Calculations on NbRh5 (space group Cmmm) (-2.4% biaxial strain in the (001) plane) with LDA (VWN) yield a theoretical electronic band gap of 0.0 eV. Calculations on tetragonal Zn2SSe (space group I-42d) with LDA+U yield a theoretical electronic band gap of 1.7 eV. With hybrid DFT (HSE06), we obtain for orthorhombic distrontium cuprate (space group Immm) (+1% biaxial strain parallel to (010)) a theoretical electronic band gap of 0.0 eV. When unstrained Sr2CuO3 (single-chain cuprate, Immm) is measured, the band gap is 1.5 eV. With DFT (LDA), we obtain for 15R-silicon carbide (space group R3m) (ε_[11-20] = +0.8%, uniaxial) a theoretical electronic band gap of 1.8 eV. In the lab, unstrained SiC (15R, R3m) shows a band gap of 3.0 eV (indirect). Calculations on Ga5Al2P4As3 (space group R3m) with DD-r2SCANH+SOC yield a theoretical electronic band gap of 2.0 eV. Calculations on tetragonal magnesium boron nitride (space group P4/mmm) (+0.8% biaxial strain parallel to (001)) with hybrid DFT (HSE06) yield a theoretical electronic band gap of 1.3 eV. Calculations on Li2ScGaSe4 (space group I-4) with hybrid DFT (HSE06) yield a theoretical electronic band gap of 3.2 eV. Calculations on trigonal lutetium fluoride (space group P-3m1) with DFT (r2SCAN) yield a theoretical electronic band gap of 7.3 eV. With hybrid DFT (HSE06), we obtain for tetragonal zinc germanate (space group I-42d) a theoretical electronic band gap of 3.9 eV. Experiment gives Zn2GeO4 (R-3) a band gap of 4.4 eV (powder, diffuse reflectance). With WC, we obtain for TaWMo2N4 (space group Amm2) a theoretical electronic band gap of 0.0 eV. Calculations on monoclinic Si2GeSn (space group Cm) (-1.5% axial strain along [010] at fixed cross-section) with hybrid DFT (HSE06) yield a theoretical electronic band gap of 0.4 eV. With hybrid DFT (HSE06), we obtain for tetragonal Li2RbCsTe2 (space group P4mm) (in the CsKLi2Te2 lattice) a theoretical electronic band gap of 3.0 eV. With HISS, we obtain for cubic In5Mg3Pd4 (space group P-43m) a theoretical electronic band gap of 0.0 eV. With mBJ, we obtain for trigonal SrBa2As2 (space group P-3m1) (-1.5% biaxial strain parallel to (0001)) a theoretical electronic band gap of 1.2 eV. With GW (G₀W₀@r2SCAN), we obtain for MgB2GeO6 (space group R-3) a theoretical electronic band gap of 7.5 eV. With hybrid DFT (HSE06), we obtain for monoclinic TaLaBa2O6 (space group C2/m) (-2% biaxial strain parallel to (001)) a theoretical electronic band gap of 5.0 eV. With B3LYP, we obtain for tetragonal MgRb2GeTe4 (space group I-42m) (-0.8% biaxial strain parallel to (100)) a theoretical electronic band gap of 2.0 eV. With hybrid DFT (HSE06), we obtain for La2Ge2S (space group R-3m) a theoretical electronic band gap of 0.0 eV. With DFT (r2SCAN), we obtain for L12 PtPd3 (space group Pm-3m) (-2% biaxial strain in the (001) plane) a theoretical electronic band gap of 0.0 eV. With DD-RSH-CAM, we obtain for CuAlSnSe4 (space group I-4) a theoretical electronic band gap of 1.9 eV. In experiments on CuAlSnSe4 (tetragonal), the band gap is 1.9 eV. Calculations on tetragonal ZnMg2O3 (space group I4/mmm) with DFT (r2SCAN) yield a theoretical electronic band gap of 3.1 eV. With BEEF-vdW, we obtain for orthorhombic ZnMgSiS4 (space group Imma) a theoretical electronic band gap of 0.8 eV. Calculations on WC-type zirconium monotelluride (ε_[11-20] = -1.5%, uniaxial) with LAK yield a theoretical electronic band gap of 0.0 eV. With r2SCAN+rVV10, we obtain for triclinic PbZr2Ca2GeO10 (space group P1) a theoretical electronic band gap of 2.8 eV.